LiReO₄ (I4₁cd, #110) by r2SCAN -> volume 14.7 Å³ per atom [expt.: LiReO4 (P-1): volume = 14.47 Å³/atom (diffraction)]
Ga₂SSeTe (Cm, #8) by HSE06 -> volume 26.9 Å³ per atom
MgTi2TaO6 (R3) by PET-OMat-S (machine-learned potential) -> volume 10.9 Å³ per atom
La2Sc4As2S (Cm), -0.8% biaxial strain in the (001) plane by r2SCAN -> volume 24.0 Å³ per atom
Cd₂As₃I (C2/c, #15), +1% biaxial strain in the (010) plane by PBEsol -> volume 26.6 Å³ per atom [expt.: unstrained Cd2As3I (C2/c): volume = 26.35 Å³/atom (diffraction)]
TiV₃C₃ (R3m, #160), -3% biaxial strain in the (0001) plane by GFN1-xTB (tight binding) -> volume 9.5 Å³ per atom
ordered Be₂Hf₀.₂₅Ti₀.₇₅ (Fmmm, #69) by PBEsol+SOC -> volume 11.6 Å³ per atom
Pb₃SnSe₄ (C2/m, #12), at 3 GPa by GFN1-xTB (tight binding) -> volume 24.3 Å³ per atom